formula  symmetry  system  method  remark  calculated VBM–CBM gap [eV]  measured
BiSbTe₃  P2/m  -  DFT-LDA  -  0.00  -
Ge3Si  P3m1  (11-20) surface, 9.9 Å film, hydrogen-capped  HSE06 hybrid DFT  -  1.80  -
HfO₄Si  P2₁/c  -  mBJ  -  4.85  HfO4Si (amorphous): band gap = 6.0 eV
InN  F-43m  (110) surface, 14.3 Å film  HSE06 hybrid DFT  -  0.86  bulk InN (zincblende, F-43m): band gap = 0.61 eV (direct)
M'-YTaO4  P2/c  -  HSE06@PBE  -  5.93  optical gap = 5.1 eV (at an unstated temperature, from absorption and luminescence, on a powder)
PbS₄W(001) surface  I4₁/a  t_film = 7.8 Å  DFT (PBEsol)  -  0.91  -
CoNiSi  Pnma  -  DFT (PBEsol)  -  0.00  -
Bi₂Ge₂S₅  Cm  -  DFT-LDA  -  0.36  -
Al₂GaIn₃Se₆  -  sheet  PBE0@PBE  -  3.33  -
CoRh(112̄0) surface  P6̄m2  t_film = 8.0 Å  revPBE  -  0.00  -
zinc-blende ZnS  F-43m  (110) surface, 7.6 Å film  DFT (PBE)  -  2.55  bulk ZnS (sphalerite, F-43m): band gap = 3.6 eV
CdMg₄S₅(100) surface  I4̄m2  t_film = 8.1 Å  HSE06 hybrid DFT  -  3.69  -
Zn3S2Se  Imm2  (010) surface, 5.8 Å film  GLLB-SC  -  3.65  -
Cr₂S₅Si₂Te  -  sheet  DFT-LDA  not the ground state  0.91  -
wurtzite GaP  -  -  r2SCAN meta-GGA  -  1.65  GaP (P63mc): band gap = 2.19 eV (nanostructure, film, 10 K, photoluminescence excitation)
Si₆Ta₂W(001) surface  C222  t_film = 6.5 Å  AM05  -  0.00  -
half-Heusler FeSbV(110) surface  -  t_film = 8.2 Å  DFT (PBE)  doubtful  0.00  -
SSeSn  C2/m  sheet, 2-layer stack  PBE0@PBE  -  2.23  SSeSn (alloy, P-3m1): band gap = 1.59 eV (nanostructure, diffuse reflectance)
Al₃Ga₂InS₂Se₄  Cm  -  HSE06@PBE  -  1.90  -
cubic NSc(110) surface  -  t_film = 9.5 Å  DFT (PBEsol)  -  0.33  bulk NSc (Fm-3m): band gap = 0.9 eV
Al3In2GaP3As3  Cm  -  PBEsol+D3(BJ)  -  1.31  -
rock-salt BaSe  Fm-3m  (110) surface, 18.9 Å film  HSE06@PBE  -  2.47  bulk BaSe (Fm-3m): band gap = 3.58 eV
Ag₂CeSe₄Y(100) surface  C2/m  t_film = 12.3 Å  PBE0  -  3.06  -
WP  I41md  -  WC  -  0.00  WP (B31, Pnma): band gap = 0 eV (a metal, no gap)
L10 AgAu  P4/mmm  -  LDA (VWN)  -  0.00  -
YAlO3  R-3c  -  AM05  -  5.02  -
BiLaOS₂  P4/nmm  sheet, 1L  PBE+D3(BJ)  -  0.90  bulk BiLaOS2 (tetragonal layered, CeOBiS2 type, P4/nmm): band gap = 1.0 eV (powder, diffuse reflectance)
β-GaS  -  sheet, 2-layer stack  HSE06 hybrid DFT  -  2.85  GaS (beta-GaS, hexagonal layered, P63/mmc): band gap = 2.44 eV (few layers, 10.3 nm, spectroscopic imaging ellipsometry)
Li2ZrN2  P-3m1  (10-11) surface, 10.0 Å film  DFT (PBEsol)  -  1.23  -
Al₂O₇Rb₂Sb₂  P3̄m1  -  PBE0@PBE  -  5.42  -
GaAl3As3Sb  Cm  (010) surface, 8.1 Å film  PBE+D3(BJ)  -  0.94  -
Ca₂O₆ScV  I4/m  -  HSE06 hybrid DFT  -  2.92  -